First-principles data

formula	space group	system	theory	remark	highest-frequency Γ mode without LO–TO splitting [cm^-1]	expt.
Zn3V	Pm-3m	-	WC	without LO-TO splitting	300	-
SC16 GaAs	-	-	GFN1-xTB (tight binding)	without LO-TO splitting	229	GaAs (F-43m): highest zone-centre phonon 269.1 cm⁻¹ (polycrystal, 295 K, micro-Raman)
ZrTi2VC4	Pmmm	-	PET-MAD-S 1.6 (machine-learned potential)	without LO-TO splitting	712	-
Sn2PdIn5	Pmm2	-	SevenNet-l3i5 (machine-learned potential)	doubtful: it relaxed to a cell whose proportions differ from the given one's by over 8%; without LO-TO splitting	133	-
1T-TaSe2	P-3m1	-1% (0001) biaxial strain	rev-vdW-DF2	without LO-TO splitting	266	-
ordered SnS0.6Se1.4	P3m1	-	SevenNet-0+D3(BJ) (machine-learned potential)	without LO-TO splitting	286	-
BiMgCaF	P4/nmm	-	PBEsol	without LO-TO splitting	290	-
ordered Ba0.5Sr0.5SnSe3	Imm2	-	MACE-MPA-0 (machine-learned potential)	without LO-TO splitting	157	-
beta′-ZnAu	-	-2% (001) biaxial strain	PET-MAD-S 1.6 (machine-learned potential)	without LO-TO splitting	140	-
rutile SnO2	-	+0.8% (001) biaxial strain	LDA	without LO-TO splitting	735	unstrained SnO2 (rutile (cassiterite), P42/mnm): highest zone-centre phonon 773 cm⁻¹ (Raman)
CoPdOS	R3m	-	SevenNet-l3i5 (machine-learned potential)	without LO-TO splitting	608	-
C11b NbSi2	-	+1% (001) biaxial strain, out-of-plane dimension fixed	LDA	without LO-TO splitting	332	-
B1 LiH	-	-	LDA	without LO-TO splitting	656	highest zone-centre phonon 592.4 cm⁻¹
NiAs-type NiTe	P63/mmc	+1% (0001) biaxial strain	PW91	without LO-TO splitting	184	-
CuRu7	P4/mmm	-	GFN1-xTB (tight binding)	doubtful: it relaxed to a cell whose proportions differ from the given one's by over 8%; without LO-TO splitting	146	-
zinc-blende GaN	F-43m	+0.8% uniaxial strain along [001]	PBE	without LO-TO splitting	513	unstrained GaN (F-43m): highest zone-centre phonon 552 cm⁻¹